First-principles data

1. C6H5BrN2 (P-1), at 2 GPa: HSE06+D3 volume 10.9 Å³ per atom
2. CoAg4Cu3 (P3m1, trigonal), +1.5% biaxial strain parallel to (10-10): PBEsol volume 14.3 Å³ per atom
3. ScTaCoSi2 (C2/m), +1% biaxial strain in the (010) plane: PBEsol volume 14.6 Å³ per atom
4. LiYCu4 (F-43m, cubic): PBEsol volume 14.6 Å³ per atom
5. AlB2-type tungsten diboride (P6/mmm, hexagonal): r2SCAN volume 8.7 Å³ per atom [experiment: volume = 8.03 Å³/atom (diffraction)]
6. Hf5Ti3W6 (Pm, monoclinic): r2SCAN volume 17.8 Å³ per atom
7. Cs3K3P2 (R-3m, rhombohedral): PBEsol volume 46.8 Å³ per atom
8. antimony pentachloride (P2_1/c, monoclinic): HSE06+D3 volume 30.0 Å³ per atom [experiment: volume = 27.27 Å³/atom (diffraction)]
9. In2Ti2O7 (C2/m, monoclinic), -1% biaxial strain parallel to (001): PBEsol volume 13.6 Å³ per atom
10. As2S3O2 (C2/c, monoclinic): r2SCAN+D3(BJ) volume 19.4 Å³ per atom
11. D019 Fe3Ge (P63/mmc), -3.6% biaxial strain in the (0001) plane: BEEF-vdW volume 11.5 Å³ per atom [experiment: unstrained Fe3Ge (P63/mmc): volume = 12.21 Å³/atom (diffraction)]
12. BaSn2Te3 (P-3m1, trigonal): HSE06 volume 35.9 Å³ per atom
13. SrAg5 (F-43m, cubic): r2SCAN volume 20.9 Å³ per atom [experiment: SrAg5 (P6/mmm): volume = 21.47 Å³/atom (diffraction)]
14. Co3PdTe8 (C2/m), -1.6% uniaxial strain along [010]: PET-OMat-S (machine-learned potential) volume 23.7 Å³ per atom
15. C6H2F4O2 (P2_1/c, monoclinic): HSE06+D3(BJ) volume 11.0 Å³ per atom
16. ScPt2Ga (P4/mmm): vdW-DF-cx volume 16.2 Å³ per atom